Computed values

Task: estimate the optB88-vdW result for Se substituting for Cl (2-fold site) in TaOCl2Br in C2/m (1 in 12).
Answer: computed electronic gap between occupied and empty levels 0.855 eV

Task: estimate the HSE06 result for a (101̄0)-oriented In₃RhCa₃Ge₂ surface in P6̄2m, hexagonal (film thickness 6.3 Å).
Answer: E_vac − E_F 3.53 eV

Q: What does BEEF-vdW give for Ga₃Hf in Fmmm, orthorhombic?
A: The volume per atom is 17.4 Å^3/atom.
Experimentally, Ga3Hf (I4/mmm) has a volume of 17.01 Å³/atom (diffraction).

Task: estimate the DD-r²SCANH result for Mg4SiGeO8 in F-43m.
Answer: computed electronic band gap 7.81 eV

Q: What does PBEsol give for a (100)-oriented Al₂Cu₂Ag surface in P4/mbm, tetragonal (film thickness 10.7 Å)?
A: The density of electronic states g(E) within roughly 0.2 eV on either side of the Fermi level is 0.280 states/eV per atom.

Q: What does B3LYP give for ordered Mg₁.₅Zn₀.₅BiSbN₄ in P1, triclinic?
A: The computed electronic band gap is 2.06 eV.

Q: What does PBEsol give for a (100)-oriented ordered PbS₀.₂Se₀.₄Te₀.₄ surface in I4mm, tetragonal (film thickness 9.3 Å)?
A: The E_vac − E_VBM is 4.47 eV.

Q: What does HSE06 give for a (100)-oriented CuFrO surface in Cmcm, orthorhombic (film thickness 6.1 Å)?
A: The surface energy γ is 0.14 J/m^2.

Q: What does PBEsol give for a neutral La interstitial in La2Pt3Zn4In in P-4m2 (30-atom cell, from the pure elements)?
A: The formation energy is 2.94 eV.

Q: What does HSE06+D3(BJ) give for a neutral Y vacancy (site 1 of 2) in Y2H2ClI3 in P3m1 (32-atom cell) (remark: doubtful)?
A: The net magnetic moment of the simulation cell (spin only) is 1 Bohr magnetons.

Q: What does PBEsol give for a (110)-oriented AlLa₂Mg surface in Fm3̄m, cubic (film thickness 13.5 Å)?
A: The surface energy γ is 0.96 J/m^2.

Q: What does PBEsol give for cadmium at the indium position (site 2 of 3) in In₄Zn₃AgBa₂ in C222, orthorhombic (sublattice concentration 1/12)?
A: The length of lattice vector a is 6.647 Å, the lattice constant b is 6.669 Å, the lattice constant c is 11.24 Å, the average nearest-neighbor distance at the 4-coordinate dopant site is 2.789 Å and the relative change in volume per atom is -0.315 %.

Q: What does rev-vdW-DF2 give for a neutral aluminum antisite on the platinum site in Al₄Ni₃Pt in I4/mmm, tetragonal (32-atom supercell, referenced to the pure elements) (remark: doubtful: it includes the strain energy of another functional's geometry)?
A: The formation energy is 2.40 eV.

Task: estimate the HSE06 result for the (001) surface of TiMoSi in Pnma (16.1 Å film).
Answer: density of electronic states g(E) within roughly 0.2 eV on either side of the Fermi level 0.466 states/eV per atom

Task: estimate the HSE03 result for a (100)-oriented TiScN surface in Pnma, orthorhombic (film thickness 10.6 Å) (remark: doubtful: the cells may differ in a second way, such as a distortion that only some of them made, so their differences needn't come from the stated change).
Answer: E_vac − E_F 3.34 eV

Q: What does HSEsol give for the (110) surface of Ir3CoSi2 in Pmc21 (6.9 Å film)?
A: The computed electronic band gap is 0.00 eV.